We ran BEEF-vdW on ordered Y₂HfAs₂.₅P₀.₅ (Cm, no. 8) and found that its density of states within about 0.4 eV of the Fermi level is 0.290 states/eV per atom. Measurements on CO2 (Pa-3) find a static permittivity of 2.12 (polycrystal, 96% dense, time-domain reflectometry). We ran DFT (PBEsol) on α-cristobalite-like CO₂ and found that its static permittivity is 7.1. When InCd₂KS₄ (I4̄2m, no. 121) is calculated with DFT (PBEsol), the elastic constant C13 is 40.57 GPa, the elastic constant C33 is 31.04 GPa, the elastic constant C44 is 15.04 GPa, the Poisson's ratio (Hill average) is 0.394, the longitudinal speed of sound in a polycrystal is 3.397 km/s and the transverse speed of sound in a polycrystal is 1.420 km/s. We ran r2SCAN meta-GGA on Al₃Pd₄La₂Si (P4̄m2, no. 115) (+1.6% biaxial strain in the (100) plane) and found that its lattice constant c is 10.24 Å, its density is 6.852 g/cm³, its mean distance to the nearest neighbour is 2.670 Å, its shortest distance from Pd to its first shell of neighbours is 2.501 Å, its longest distance from Pd to its first shell of neighbours is 2.593 Å and its strain normal to the (100) plane is -1.513 %. We ran PET-OMAD-S (machine-learned potential) on PdV₂ (Cmmm, no. 65) and found that its bulk modulus is 196 GPa. When ZrSnSe2S2 (P-4) (+2.4% biaxial strain in the (110) plane, other dimensions held) is calculated with HSE06@PBE, the computed band gap is 2.04 eV. We ran SevenNet-l3i5 (machine-learned potential) on AgPtIr₃ (R3m, no. 160) (at 2.5 GPa) and found that its volume is 15.2 Å³/atom. We ran vdW-DF-cx on Ta3Zn (Pm-3n) (on the lattice of Ta3Au) and found that its computed band gap is 0.00 eV. We ran DD-RSH-CAM on PtZnLa₂O₆ (R3̄, no. 148) and found that its computed band gap is 4.42 eV. We ran r2SCAN meta-GGA on PbZnCdO₄ (P2/m, no. 10) (on the lattice of CdZnSnO4) and found that its onset of strong absorption (10 per μm) is 2.641 eV, its reflectance at 589 nm is 18.31 %, its refractive index at 589 nm is 2.454, its extinction coefficient at 589 nm is 0.295, its refractive index at 193 nm is 2.157 and its extinction coefficient at 193 nm is 0.870. We ran DFT-LDA on Cu₄Zr₆ScY (I4mm, no. 107) and found that its computed band gap is 0.00 eV. We ran HSE06 hybrid DFT on AuVTi₂ (P4₂/mmc, no. 131) and found that its computed band gap is 0.00 eV. We ran HSE06 hybrid DFT on InAgSTe (R3m, no. 160) and found that its computed band gap is 0.00 eV. When NiCo₃Rh (Imm2, no. 44) is calculated with HSE06 hybrid DFT, the net moment is 0.00 μB/atom. We ran vdW-DF-cx on Ni₂PdPtCr₄ (Cmmm, no. 65) (at 10 GPa) and found that its density of states within about 0.2 eV of the Fermi level is 1.157 states/eV per atom. When Hf3Zr2N4 (C2/m) (at 5 GPa) is calculated with r2SCAN meta-GGA, the density of states within about 0.2 eV of the Fermi level is 0.335 states/eV per atom.